Simulation summary

Q: What does HLE17 give for WTiSn2Se8 in C2/m (+0.5% isotropic strain within the (001) plane) (remark: doubtful: the average over energy may be far from the value at the Fermi level itself, and can even change the other way)?
A: The DOS within ~0.4 eV of E_F is 0.511 states/eV per atom.

Task: estimate the r2SCAN0 result for Na2AlGaSSe3 in P1 (lattice fixed to that of Cu2AlGaSSe3).
Answer: calculated E_g (direct) 4.556 eV

In experiments on C20H17ClN2O4 (P1), a = 5.711, b = 9.011, c = 9.451 Å (single crystal, 296 K, single-crystal X-ray diffraction, on the paper's own axes).
Task: estimate the rVV10 result for C20H17ClN2O4 in P1 (at 1.5 GPa).
Answer: cell length a 5.242 Å, b lattice parameter 8.893 Å, length of lattice vector c 9.151 Å, calculated density 1.625 g/cc, mean nearest-neighbour distance 1.170 Å and shortest center-to-vertex distance in the O coordination polyhedron 1.467 Å

Task: estimate the SCAN+rVV10 result for 1T-VS2 in P-3m1 (-1.5% biaxial strain in the (10-10) plane, other dimensions held).
Answer: DOS within ~0.2 eV of E_F 0.690 states/eV per atom and average Fermi velocity 3.331 10⁵ m/s

Task: estimate the DFT (r2SCAN) result for Ir2CdGa in Fm-3m.
Answer: DOS within ~0.2 eV of E_F 0.264 states/eV per atom, average Fermi velocity 9.109 10⁵ m/s, G_Hill 62.90 GPa, E_Hill 172.0 GPa, stiffness matrix element C11 294.7 GPa and stiffness matrix element C12 176.5 GPa

Task: estimate the DFT (PBEsol) result for Mg3SnZn3O7 in R3m.
Answer: heat of formation -1.89 eV atom⁻¹

Q: What does DFT (PBEsol) give for Ti3Mo in Cmcm?
A: The heat of formation is -0.04 eV atom⁻¹.

Q: What does DFT (PBEsol) give for BeCdSnSiP4 in I-4?
A: The V/N is 20.4 Å^3/atom.